First-principles data

Zr4PtZn (space group C2/m) (+1% biaxial strain in the (001) plane) was studied in MACE-MPA-0 (machine-learned potential), where its volume equals 20.4 Å³/atom.

rhombohedral ZnGdPO (space group R-3m, #166) (+1% axial strain along [1-100] at fixed cross-section) was studied in DFT (PBEsol), where its magnetic moment equals 1.75 μB/atom.

Cu4InGa3O8 (space group P-3m1) was studied in SevenNet-l3i5 (machine-learned potential), where its volume equals 12.1 Å³/atom.

Within DFT (PBE), orthorhombic ordered Sn0.5Ge0.5S0.5Se0.5 (space group Pmc2_1, #26) (remark: doubtful) is found to have an electron effective mass of 0.32 m_e.

tetragonal Ag2HfBaSb4 (space group P4mm, #99) was studied in DFT-LDA, where its formation energy equals -0.40 eV/atom.

WSiC2 (space group P63mc) was studied in DFT (PBE), where its elastic constant C33 equals 462.6 GPa and its elastic constant C44 equals 84.69 GPa.

Within DFT (PBEsol), L12 Fe3Ge (-0.5% strain applied along the [110] axis) is found to have a magnetic moment of 1.56 μB/atom. As measured, unstrained Fe3Ge (cubic L1_2 (ε1), Pm-3m) has a saturation moment per atom of 1.65 μB (0 K).

Within TPSS, orthorhombic Ti2Nb2CN3 (space group Cmmm, #65) (-1.5% strain applied along the [001] axis) is found to have a volume of 10.5 Å³/atom.

Within GW (G₀W₀@PBE), rhombohedral ZnGaInO4 (space group R3m, #160) is found to have a theoretical smallest direct gap of 2.827 eV. In the lab, ZnGaInO4 (R-3m) shows a band gap of 3.5 eV (single crystal).

Within optB88-vdW, LiRh2As (space group Fm-3m) (at 3 GPa) (remark: without LO-TO splitting) is found to have a highest zone-center phonon of 426 cm-1.

Within HSE06 hybrid DFT, TiO2-II is found to have a theoretical smallest direct gap of 4.177 eV. In experiments on TiO2 (anatase, I41/amd), the smallest direct gap is 3.5 eV.

theta-Ga2Cu (space group P4/mmm, #123) (+1.5% axial strain along [110] at fixed cross-section) was studied in DFT (PBE), where its mean distance to the nearest neighbour equals 2.570 Å, its shortest distance from Ga to its first shell of neighbours equals 2.546 Å and its longest distance from Ga to its first shell of neighbours equals 2.879 Å.

Within DFT (PBEsol), trigonal ordered Sr0.5Ca0.5Cd2Sb2 (space group P-3m1, #164) (ε_biax = +0.5% in the (0001) plane) is found to have a volume of 29.0 Å³/atom.

Within DFT (PBE), orthorhombic ordered Hf0.6Zr0.2Ti0.2N (space group Imm2, #44) is found to have a density of states within about 0.2 eV of the Fermi level of 0.348 states/eV per atom.

Within r2SCAN meta-GGA, cubic perovskite AlYO3 (space group Pm-3m, #221) is found to have a volume of 10.0 Å³/atom. When AlYO3 (P63/mmc) is measured, the volume is 12.34 Å³/atom (diffraction).

Within SevenNet-l3i5 (machine-learned potential), tetragonal Sn2ScKO6 (space group P4/mmm, #123) is found to have a volume of 13.2 Å³/atom.

beta-Si3N4 (space group P63/m) (+2% biaxial strain in the (10-10) plane, other dimensions held) was studied in GFN1-xTB (tight binding), where its electron effective mass equals 1.32 m_e. When Si3N4 (amorphous) is measured, the electron mass is 0.5 m_e (film, approximate value).

monoclinic Zn2MgO3 (space group C2/m, #12) (+0.8% strain applied along the [100] axis) was studied in DFT (PBEsol), where its electron effective mass equals 0.23 m_e.

Within DFT (PBEsol), hexagonal Co6MgSi6 (space group P6/mmm, #191) (using the MgCo6Ge6 cell parameters) is found to have a density of states within about 0.4 eV of the Fermi level of 0.568 states/eV per atom.

tetragonal AlAgSi2N4 (space group I-4, #82) was studied in HSE06@PBE, where its theoretical band gap equals 3.04 eV.

orthorhombic Ga2Ca5As6 (space group Pbam, #55) was studied in DFT (PBEsol), where its volume equals 23.4 Å³/atom. Experimentally, it has a volume of 23.90 Å³/atom (diffraction).

Within DFT (PBE), monoclinic ordered Sn0.125Si0.875 (space group Pm, #6) is found to have a lattice constant a of 6.531 Å, a lattice constant b of 3.947 Å, a lattice constant c of 6.853 Å, a density of 2.963 g/cm³, a mean distance to the nearest neighbour of 2.391 Å and a β of the conventional cell of 90.01 °.

tetragonal ordered Zr0.75Ti0.25O2 (space group P-4m2, #115) (at 2 GPa) was studied in optB88-vdW, where its theoretical smallest direct gap equals 2.361 eV.

Within PET-OMat-S (machine-learned potential), Ca3SbN (space group Pm-3m) (+2% uniaxial strain along [110]) is found to have an energy relative to the unstrained cell of 3.164 meV/atom and a uniaxial stress, positive in tension of 2.172 GPa.

rhombohedral ordered AlAs0.5Sb0.5 (space group R3m, #160) (ε_biax = +2% in the (11-20) plane) was studied in DFT (PBE), where its energy relative to the unstrained cell equals 7.643 meV/atom and its mean in-plane stress, positive in tension equals 2.311 GPa.

Within DFT (PBE), Hf3ZrN4 (space group I4/mmm) is found to have a volume of 11.8 Å³/atom.

hexagonal Ca4RbAsO3 (space group P-6m2, #187) was studied in DFT (PBE), where its theoretical smallest direct gap equals 1.737 eV.

Within PET-OMAD-S (machine-learned potential), a freestanding sheet of TiSTe (biaxial strain ε_∥ = +3%) is found to have an energy relative to the unstrained cell of 14.94 meV/atom and a mean in-plane stress, positive in tension of 2.073 N/m.

Within DFT (PBE), a freestanding sheet of GeBiSbSe4 is found to have an ionization potential of 5.56 eV.

CsCl-type RuSi (space group Pm-3m, #221) (ε_biax = +1.5% in the (110) plane) was studied in PW91, where its density of states within about 0.2 eV of the Fermi level equals 0.134 states/eV per atom, its energy relative to the unstrained cell equals 6.092 meV/atom and its mean in-plane stress, positive in tension equals 5.280 GPa.

Within DFT (PBE), monoclinic ordered Cd0.4Hg0.2Zn0.4S (space group Cm, #8) (+0.5% strain applied along the [010] axis) is found to have a lattice constant a of 13.41 Å, a lattice constant b of 4.057 Å, a lattice constant c of 9.959 Å, a density of 5.029 g/cm³, a mean distance to the nearest neighbour of 2.442 Å and a shortest distance from Zn to its first shell of neighbours of 2.353 Å.

InAlO3 (space group R32) (+1% biaxial strain in the (0001) plane, other dimensions held) was studied in DFT (PBEsol), where its electron effective mass equals 0.25 m_e.